First-principles data

Task: estimate the SevenNet-l3i5 (machine-learned potential) result for normal spinel Mg2O4Sn.
Answer: formation energy -2.24 eV/atom

Q: What does DFT (PBE) give for NaSScTe (R3m)?
A: The cell parameter a is 3.975 Å, the lattice parameter c is 21.45 Å, the mass density is 3.863 g/cm3, the mean NN distance is 2.781 Å and the minimum atomic pair distance r_min is 2.644 Å.

Q: What does PET-OMat-S (machine-learned potential) give for a neutral indium vacancy in Al3In2N6Sc (P31m) (36-atom simulation cell, with respect to the elemental phases)?
A: The defect formation enthalpy ΔH_f is 5.85 eV.

Q: What does DFT (PBE) give for neutral interstitial hydrogen in B1 NZr (zirconium-rich, 32 atoms/cell) (remark: doubtful: it includes the strain energy of another functional's geometry)?
A: The defect formation enthalpy ΔH_f is 1.58 eV.

Q: What does HSE06@PBE give for Pb substituting for Sn in vacancy-ordered double perovskite Rb2SnBr6 (Fm-3m) (1 in 4)?
A: The theoretical largest energy gap near the Fermi level is 2.021 eV and the theoretical gap between the highest occupied and lowest unoccupied levels is 1.730 eV.

Task: estimate the DFT (PBE) result for NbS4Sb (P-6m2).
Answer: density of electronic states g(E) within roughly 0.4 eV on either side of the Fermi level 0.588 states/eV per atom

Task: estimate the PET-OMat-S (machine-learned potential) result for a neutral hafnium vacancy in CHf2N (P-3m1) (36-atom simulation cell, with respect to the elemental phases).
Answer: defect formation enthalpy ΔH_f 5.87 eV

Task: estimate the PET-OMat-S (machine-learned potential) result for the MnNNb(110) surface (I41md) (4.5-Å-thick slab).
Answer: E_surf 1.72 J/m^2

Q: What does DFT (r2SCAN) give for neutral interstitial hydrogen in Al4TaTi (Amm2) (36-atom simulation cell, with respect to the elemental phases) (remark: doubtful: it includes the strain energy of another functional's geometry)?
A: The defect formation enthalpy ΔH_f is 0.44 eV.

Task: estimate the DFT (PBEsol) result for B2 RuTi.
Answer: volume per atom 14.1 Å^3/atom
In experiments on RuTi (Pm-3m), the volume is 14.42 Å³/atom (diffraction).

Task: estimate the DFT (PBEsol) result for the NNb(110) surface (I41md) (4.1-Å-thick slab).
Answer: theoretical band gap 0.00 eV
When bulk NNb (phase not stated) is measured, the band gap is 0 eV (a metal, no gap).

Task: estimate the DFT (r2SCAN) result for ordered TiGe0.5Si1.5 (C222).
Answer: density of electronic states g(E) within roughly 0.4 eV on either side of the Fermi level 0.334 states/eV per atom

Task: estimate the DFT (PBE) result for a neutral tin vacancy in ordered Sn0.125Si0.375Ge0.5 (Amm2) (32-atom simulation cell, with respect to the elemental phases) (remark: doubtful: it includes the strain energy of another functional's geometry).
Answer: defect formation enthalpy ΔH_f 1.15 eV

Q: What does DFT (PBE) give for tellurium-site chlorine in TeZn (F-43m) (1-in-16 replacement)?
A: The substitution energy is 0.61 eV.

Task: estimate the DFT (r2SCAN) result for Tl substituting for Cd (next to 3 S and 1 Te) in Cd2MgZnS3Te (Pm) (1 in 8).
Answer: substitution energy 1.63 eV

Task: estimate the DFT-LDA result for Ge substituting for Sb in Au5Sb (R32) (1 in 4) (remark: doubtful: it includes the strain energy of another functional's geometry).
Answer: substitution energy -0.18 eV

Task: estimate the HSE06@PBE result for a sheet of InGaSSe (R3m) (1 layer).
Answer: theoretical band gap 2.17 eV

Task: estimate the DFT (PBEsol) result for the Co2MoNb3(110) surface (Fmm2) (8.5-Å-thick slab).
Answer: density of electronic states g(E) within roughly 0.2 eV on either side of the Fermi level 1.155 states/eV per atom

Task: estimate the DFT (PBEsol) result for ordered Si0.5Ge0.5CO4 (P1).
Answer: formation energy -1.60 eV/atom

Task: estimate the DFT (r2SCAN) result for neutral gallium on the aluminum site (site 3 of 5) in Al5As3GaP3 (P3m1) (48-atom host supercell).
Answer: average nearest-neighbor outward relaxation at the defect site 0.001 Å and max. displacement of host atoms 0.004 Å

Q: What does DFT (PBE) give for tetragonal O3SrTi (I4/mcm)?
A: The volume per atom is 12.2 Å^3/atom.
As measured, it has a volume of 11.84 Å³/atom (diffraction).

Q: What does vdW-DF-cx give for manganese-site cobalt in LiMnO4P (I-4) (1-in-5 replacement)?
A: The total magnetization of the cell is 23 μ_B and the largest on-site spin moment is 4.556 μ_B.

Q: What does DFT (PBEsol) give for Mg4TeSSe2 (I-42m)?
A: The static k value is 7.5.

Task: estimate the DFT (PBE) result for a 2D sheet of C (Fmmm) (number of layers: 5).
Answer: workfunction 4.24 eV
Experiment gives C (graphene) a work function of 4.5 eV (monolayer, neutral graphene).